Simulation summary

Calculations on tetragonal La8AgAuAl2 in I4/mmm, no. 139 with TM yield a density of electronic states g(E) within roughly 0.4 eV on either side of the Fermi level of 1.018 states/eV per atom.
Calculations on rhombohedral CaGa2As2O7 in R32, no. 155 with HSE06 (remark: without LO-TO splitting) yield a maximum zone-center phonon frequency (no LO-TO splitting) of 954 1/cm.
With HSE12s, we obtain for triclinic AuO2F6 in P-1, no. 2 (at 1 GPa) a largest single-site spin moment (m_max) of 0.329 μ_B.
Calculations on orthorhombic SrAgZn2Sn in Imm2, no. 44 with PBEsol yield a lowest q = 0 optical phonon frequency ν_opt (minus sign if imaginary) of 65.30 1/cm, an electron-phonon coupling constant λ of 0.549 and an electronic MFP λ_e (T = 300 K) of 6.310 nm.
Calculations on Cu2AlBS4 in I-4 with HSE06 yield a calculated energy band gap of 3.02 eV.
Calculations on monoclinic Zn3CdHg2Se4Te2 in Cm, no. 8 with HSE06 (remark: doubtful: the gap is so narrow that the bands may be inverted) yield an electron effective mass of 0.06 m_e.
Calculations on monoclinic MgZnCd2Te4 in Cm, no. 8 with r²SCAN yield a calculated minimum direct band gap of 1.584 eV.
Calculations on rhombohedral ZnHfF6 in R-3, no. 148 (on the lattice of ZnTiF6) with HSE06 yield a calculated energy band gap of 8.78 eV.
Calculations on orthorhombic CaGaAlS4 in Cmcm, no. 63 with PBEsol yield an enthalpy of formation of -1.24 eV atom⁻¹.
When unstrained CsAuF6 (R-3) is measured, the highest zone-centre phonon is 640 cm⁻¹ (powder, infrared absorption). With PBEsol, we obtain for rhombohedral CsAuF6 (cesium hexafluoroaurate) in R-3, no. 148 (-3% biaxial strain in the (10-10) plane, other dimensions held) (remark: without LO-TO splitting) a maximum zone-center phonon frequency (no LO-TO splitting) of 617 1/cm.
With PBEsol, we obtain for cubic CoFe7 in Fm-3m, no. 225 (remark: doubtful) a density of electronic states g(E) within roughly 0.2 eV on either side of the Fermi level of 1.460 states/eV per atom, an electron spin polarization in an energy window around E_F of -6.16 % and a largest single-site spin moment (m_max) of 1.574 μ_B.
With PBEsol, we obtain for orthorhombic Ga3NPAs in Imm2, no. 44 an enthalpy of formation of -0.22 eV atom⁻¹.
Calculations on orthorhombic WRuCoPd in Pmmm, no. 47 with PET-OMat-S (machine-learned potential) yield a lowest q = 0 optical phonon frequency ν_opt (minus sign if imaginary) of 56.89 1/cm.
With LDA, we obtain for trigonal BaMg2N2 in P-3m1, no. 164 a calculated energy band gap of 0.94 eV.
With r²SCAN, we obtain for Cs2CuAgPo2 in P-4m2 a ρ_calc of 6.427 g/cm³, an average nearest-neighbor distance ⟨d_NN⟩ of 3.224 Å, a mean Ag–neighbor distance (4 nearest neighbors) of 2.943 Å and a mean Cu–neighbor distance (4 nearest neighbors) of 2.943 Å.
With MS-B86bl, we obtain for monoclinic Ge2BiSbSe5 in Cm, no. 8 an enthalpy of formation of -0.17 eV atom⁻¹.
With r²SCAN, we obtain for tetragonal FePdPt2 in P4/mmm, no. 123 a lowest q = 0 optical phonon frequency ν_opt (minus sign if imaginary) of 103.5 1/cm.
Calculations on tetragonal ordered Mg0.5Zn0.5O in P4/nmm, no. 129 (+3% uniaxial strain along [100]) with r²SCAN yield a mean κ_lat (T = 300 K) of 12.00 W/(m·K), a lattice thermal conductivity perpendicular to the c axis at 300 K of 12.94 W/(m·K), a c-axis lattice thermal conductivity at 300 K of 10.12 W/(m·K) and an isotopically pure lattice thermal conductivity κ_pure at 300 K, averaged over x, y and z of 12.16 W/(m·K).
Calculations on tetragonal In3PTe2 in I4/mmm, no. 139 with PBEsol (remark: without LO-TO splitting) yield a maximum zone-center phonon frequency (no LO-TO splitting) of 280 1/cm.
Calculations on monoclinic CdSn2I6 in C2/m, no. 12 with r2SCAN+rVV10 yield a min. Cd–1NN distance of 3.005 Å and a maximum distance from Cd to its first-shell neighbors of 3.034 Å.
Calculations on Ga2SiSe in I-42d with TASK yield a hole effective mass m_h* harmonically averaged over directions of 0.243 m_e.
Experimentally, KNbO3 (P4mm) has a volume of 12.98 Å³/atom (diffraction). Calculations on rhombohedral perovskite potassium niobium oxide with mBEEF yield a V/N of 13.4 Å3/atom.
Calculations on HfAuCu4 in F-43m (at 4 GPa) with PET-OMat-S (machine-learned potential) yield a V/N of 13.5 Å3/atom.
With PBEsol, we obtain for orthorhombic MgCd4S2Se3 in Imm2, no. 44 (+3% biaxial strain in the (001) plane) (remark: doubtful) a static dielectric constant ε_0 of 10.2.